Q: What does r²SCAN give for V14N15 (P-6m2, No. 187)?
A: The V/N is 8.5 Å³ per atom.

Q: What does r2SCAN+rVV10 give for CuHg2Be2GaTe6 (P21)?
A: The V/N is 27.5 Å³ per atom.

Q: What does DFT-LDA give for PdCu5Sb3 (Pmmn)?
A: The V/N is 15.6 Å³ per atom.

Q: What does r²SCAN give for B37N35 (Cm)?
A: The V/N is 9.4 Å³ per atom.

Task: estimate the r²SCAN result for Pd7Te3 (C2/m, No. 12).
Answer: V/N 17.9 Å³ per atom

Q: What does r²SCAN give for Pt2MnAl (P4/mmm)?
A: The V/N is 14.5 Å³ per atom.

Task: estimate the r²SCAN result for Sc7Zr11HgB34Bi (P3m1, No. 156).
Answer: V/N 11.0 Å³ per atom

Q: What does r²SCAN give for Cu2NiAl (Pmma, No. 51)?
A: The V/N is 11.7 Å³ per atom.

Task: estimate the HSE result for AgIr(SO4)2 (C2/m, No. 12).
Answer: V/N 13.1 Å³ per atom

Task: estimate the rev-vdW-DF2 result for ZnIn3Te5 (P3m1, No. 156).
Answer: V/N 34.3 Å³ per atom

Q: What does r²SCAN give for Mg25Al2O28 (R-3m, No. 166)?
A: The V/N is 9.3 Å³ per atom.

Task: estimate the r²SCAN result for Na7Li (P4/mmm, No. 123).
Answer: V/N 35.4 Å³ per atom

Q: What does r²SCAN give for Zr2MoCN2 (I4/mmm, No. 139)?
A: The V/N is 11.6 Å³ per atom.

Q: What does r²SCAN give for Hf (Cm)?
A: The V/N is 22.6 Å³ per atom.
Experiment gives Hf (P63/mmc) a volume of 22.35 Å³/atom (diffraction).

Q: What does HSE give for TiGe2O6 (Pbcn)?
A: The V/N is 9.4 Å³ per atom.

Task: estimate the r²SCAN result for MgB4 (magnesium tetraboride) (Pnma, No. 62).
Answer: V/N 8.9 Å³ per atom
When MgB4 (Pnma) is measured, the volume is 9.04 Å³/atom (diffraction).

Q: What does r2SCAN+rVV10 give for Cs2Sb3As3Te (P21/c, No. 14)?
A: The V/N is 39.8 Å³ per atom.

Task: estimate the r²SCAN result for LuAgHg2 (Fm-3m).
Answer: V/N 21.0 Å³ per atom

Task: estimate the r²SCAN result for LaRuGe (P4/nmm, No. 129).
Answer: V/N 22.2 Å³ per atom

Task: estimate the r²SCAN result for TaMo3PdHg (P2/m, No. 10).
Answer: V/N 16.6 Å³ per atom

Q: What does r²SCAN give for Ba9Ge4O (I4/m, No. 87)?
A: The V/N is 36.3 Å³ per atom.

Task: estimate the r²SCAN result for MgPd2Pb (I4/mmm, No. 139).
Answer: V/N 17.8 Å³ per atom

Task: estimate the r²SCAN result for RuPd7Si4 (P-43m, No. 215).
Answer: V/N 15.2 Å³ per atom

Q: What does r²SCAN give for CoAl6Ge2 (P-62m, No. 189)?
A: The V/N is 15.8 Å³ per atom.